{"formula": "tetragonal YRu2GeAs", "sg": "#107", "xc": "MACE-MPA-0 (machine-learned potential)", "mean atomic volume [A^3/atom]": 17.9}
{"formula": "delafossite PdCoO2", "sg": "#166", "xc": "HSE12s", "mean atomic volume [A^3/atom]": 10.0}
{"formula": "NaNbO3", "sg": "P4mm", "expt.": "NaNbO3 (Pbcm): volume = 11.89 Å³/atom (diffraction)", "xc": "AM05", "mean atomic volume [A^3/atom]": 12.5}
{"formula": "scheelite scandium orthovanadate", "expt.": "ScVO4 (I41/amd): volume = 11.79 Å³/atom (296 K, diffraction)", "xc": "PBEsol", "mean atomic volume [A^3/atom]": 10.3}
{"formula": "In5PSb4", "sg": "R3m", "case": "-3% biaxial strain in the (0001) plane", "xc": "BLYP", "mean atomic volume [A^3/atom]": 35.5}
{"formula": "SrTiF5", "sg": "C2/c", "case": "at 4.5 GPa", "xc": "r2SCANh", "mean atomic volume [A^3/atom]": 13.1}
{"formula": "Al4AsSb3", "sg": "P-4m2", "case": "+1% uniaxial strain along [100]", "xc": "TPSS", "mean atomic volume [A^3/atom]": 28.3}
{"formula": "AgCuHgSiS4", "sg": "I-4", "xc": "r2SCAN+SOC", "mean atomic volume [A^3/atom]": 20.6}
{"formula": "IrAgCu6", "sg": "P4/mmm", "xc": "r2SCAN", "mean atomic volume [A^3/atom]": 12.6}
{"formula": "tetragonal BeNaAgSiSe4", "sg": "#82", "xc": "LDA", "mean atomic volume [A^3/atom]": 21.8}
{"formula": "rhombohedral HgGa4P4Se", "sg": "#160", "xc": "r2SCAN", "mean atomic volume [A^3/atom]": 21.7}
{"formula": "trigonal W2TiSi2C5", "sg": "#156", "xc": "PBEsol", "mean atomic volume [A^3/atom]": 11.8}
{"formula": "rhombohedral CaS2O6", "sg": "#146", "xc": "rVV10", "mean atomic volume [A^3/atom]": 17.0}
{"formula": "orthorhombic hafnium zirconate", "sg": "#59", "case": "superlattice with 2/2 periodicity", "xc": "rMS-RPBEl", "mean atomic volume [A^3/atom]": 11.4}
{"formula": "trigonal BaScHg2Al2", "sg": "#164", "xc": "SevenNet-l3i5 (machine-learned potential)", "mean atomic volume [A^3/atom]": 25.9}
{"formula": "3R-copper(I) aluminate", "expt.": "volume = 10.04 Å³/atom (diffraction)", "xc": "PET-OMat-S (machine-learned potential)", "mean atomic volume [A^3/atom]": 10.2}
{"formula": "BiSbTe", "sg": "C2/m", "case": "at 1 GPa", "xc": "r2SCAN+D3(BJ)", "mean atomic volume [A^3/atom]": 32.9}
{"formula": "trigonal W2Mo2S7Se", "sg": "#156", "case": "-0.75% (0001) biaxial strain", "xc": "r2SCAN+D3(BJ)", "mean atomic volume [A^3/atom]": 18.0}
{"formula": "tetragonal CaLa2SbN", "sg": "#123", "xc": "PET-MAD-S 1.6 (machine-learned potential)", "mean atomic volume [A^3/atom]": 24.9}
{"formula": "Mg2CuAlSe4", "sg": "I-42m", "xc": "AM05", "mean atomic volume [A^3/atom]": 23.8}
{"formula": "tetragonal NiCuSn4", "sg": "#123", "xc": "PBEsol", "mean atomic volume [A^3/atom]": 20.8}
{"formula": "MgCdZn3Se5", "sg": "Imm2", "xc": "r2SCAN", "mean atomic volume [A^3/atom]": 24.6}
{"formula": "zinc-blende beryllium selenide", "case": "at p = 5 GPa", "xc": "SOGGA11", "mean atomic volume [A^3/atom]": 16.1}
{"formula": "MoRu2Ni", "sg": "P-6m2", "case": "at 1.5 GPa", "xc": "vdW-DF-cx", "mean atomic volume [A^3/atom]": 13.3}